First-principles data

According to r2SCAN meta-GGA, monoclinic PuCe2Na3S6 (space group C2/m) has a largest spin moment within a sphere of 4.74 μB.
According to r2SCAN+U, CaMn3O6 (space group P21/c) has a largest spin moment within a sphere of 3.31 μB and a best other order less best altermagnet of -4.1 meV per magnetic atom.
According to r2SCAN+U, alpha-Co2P2O7 has a largest spin moment within a sphere of 2.65 μB and a best other order less best altermagnet of -2.1 meV per magnetic atom.
At the r2SCAN+rVV10 level, monoclinic CuB2F8 (space group C2/m) shows a largest spin moment within a sphere of 0.80 μB.
According to r2SCAN meta-GGA, monoclinic InCo2Y4Ge4 (space group C2/m) has a largest spin moment within a sphere of 1.27 μB.
According to r2SCAN+U, monoclinic MoLi5O5 (space group C2/m) has a largest spin moment within a sphere of 0.50 μB.
At the r2SCAN meta-GGA level, hexagonal CuY8 (space group P-62m) shows a largest spin moment within a sphere of 0.36 μB, a mean spin splitting in the top 1 eV of filled states of 0.005 eV, a mean spin splitting in the bottom 1 eV of empty states of 0.008 eV, a largest spin polarisation of a current of 0.0 % and a best other order less best altermagnet of 46 meV per magnetic atom.
According to r2SCAN+U+rVV10, trigonal Mn2PbTl3Cl9 (space group P-3m1) has a largest spin moment within a sphere of 4.41 μB.
According to r2SCAN+U, Ca2CoTeO6 (space group P21/c) has a largest spin moment within a sphere of 2.62 μB and a best other order less best altermagnet of -0.8 meV per magnetic atom. In the lab, it shows an ordered moment of 2.37 μB (for Co, at 2.2 K, by neutron diffraction, on a powder).
According to r2SCAN meta-GGA, rhombohedral AlFeMnCr (space group R3m) has a largest spin moment within a sphere of 3.13 μB.
According to r2SCAN+U+rVV10, monoclinic InMn2TlBr8 (space group C2/m) has a largest spin moment within a sphere of 4.37 μB.
According to r2SCAN meta-GGA, trigonal In2VTi3N2 (space group P3m1) has a largest spin moment within a sphere of 1.01 μB.